{"formula": "Ir2ZnC2", "sg": "I4/mmm, No. 139", "xc": "PBE", "volume [Å³ per atom]": 12.1}
{"formula": "CaFeO2", "sg": "P4/mmm", "xc": "PBE", "volume [Å³ per atom]": 11.9, "measured": "volume 12.69 Å³/atom (diffraction)"}